Computed values

high quartz (silica), uniaxial strain ε = -4.5% along [11̄00] / PET-OMAD-S (machine-learned potential) / volume per atom 13.6 A^3/atom [lab value: unstrained SiO2 (P6222): volume = 13.23 Å³/atom (diffraction)]
LaScB2Se6 (space group R-3) / r²SCAN / volume per atom 25.5 A^3/atom
tetragonal Pt₂CuAl₆ (space group I4/mmm), biaxially strained by +0.75% in the (001) plane / EAM (force field) (remark: without LO-TO splitting) / top zone-centre optical mode 287 cm^-1
wurtzite AlN (space group P63mc) / PET-OMAD-S (machine-learned potential) / Hill shear modulus 117.0 GPa / aggregate Young's modulus Y (VRH) 292.1 GPa / elastic stiffness c11 370.1 GPa / elastic stiffness c12 130.8 GPa / elastic stiffness c13 93.81 GPa / elastic stiffness c33 362.1 GPa [lab value: shear modulus = 126 GPa (ceramic, hot-pressed), Young's modulus = 310 GPa (ceramic, 99.8% pure), C11 = 410 GPa (wurtzite, 300 K), C12 = 148.5 GPa (single crystal, 300 K), C13 = 99 GPa, C33 = 389 GPa (wurtzite, 298 K)]
tetragonal Sc₃GaN₄ (space group P4/mmm) / GGA-PBEsol / formation energy -1.55 eV per atom
hexagonal TiMoN₂ (space group P6₃/mmc), biaxially strained by -2% in the (0001) plane / GGA-PBE / strain component in the direction normal to (0001) 0.823 %
monoclinic GeSn₂N₄ (space group P2₁/m), biaxially strained by +2% in the (001) plane / GGA-PBE / longest N–neighbour distance in the first coordination sphere 2.083 angstrom / strain component in the direction normal to (001) -2.021 %
orthorhombic In₃AlP₃Sb (space group Amm2), lattice parameters set to Ga₃AlP₃Sb values / GGA-PBE / average nearest-neighbor distance 2.392 angstrom / average nearest-neighbor distance at the 4-coordinate In site 2.492 angstrom